Simulation summary

orthorhombic Al2PBi [Pmc2_1] by PET-OMAD-S (machine-learned potential) => atomic volume 25.4 Å³/atom
trigonal Nb2Ru [P-3m1], at 2 GPa by r²SCAN+D3(BJ) => atomic volume 16.0 Å³/atom
tetragonal Hf2TaNbGe2 [P-4m2] by optB86b-vdW => atomic volume 18.3 Å³/atom
Au by r²SCAN+SOC => atomic volume 17.4 Å³/atom; vs experiment: volume = 16.96 Å³/atom (diffraction)
tetragonal Hg3Zn2Te5 [I-4m2], under uniaxial strain of -2.4% in the [001] direction by GGA-PBEsol => atomic volume 31.6 Å³/atom
triclinic AuGaTe2 [P1] by HSE06+D3(BJ) => atomic volume 26.9 Å³/atom
cubic PdSn2 [Fm-3m] by HSE => atomic volume 22.5 Å³/atom; vs experiment: PdSn2 (I41/acd): volume = 21.37 Å³/atom (diffraction)
Nowotny–Juza LiZnP, at 6 GPa by DFT-LDA => atomic volume 13.6 Å³/atom; vs experiment: LiZnP (F-43m) at ambient pressure: volume = 16.08 Å³/atom (diffraction)
monoclinic MoOBr2I2 [C2/m] by rVV10 => atomic volume 28.2 Å³/atom
CdSiN2 [I-42d] by PET-OMAD-S (machine-learned potential) => atomic volume 11.8 Å³/atom
Mg5S4Te [I-4m2], +2.25% biaxial strain in the (001) plane by GGA-PBEsol => atomic volume 24.6 Å³/atom
Ge3Sn [P-6m2] by r²SCAN => atomic volume 25.8 Å³/atom
NH4At [P-43m] by r²SCAN => atomic volume 14.6 Å³/atom
tetragonal Si3C2Ge [I-4m2], -1.5% isotropic strain within the (100) plane by PET-MAD-S 1.6 (machine-learned potential) => atomic volume 12.9 Å³/atom
rhombohedral Mg2Cd5STe6 [R3m], -1.2% isotropic strain within the (0001) plane by B3LYP+SOC => atomic volume 34.3 Å³/atom
3R-MoSe2 [R3m], +1.5% uniaxial strain along [1-100] by optB86b-vdW => atomic volume 20.6 Å³/atom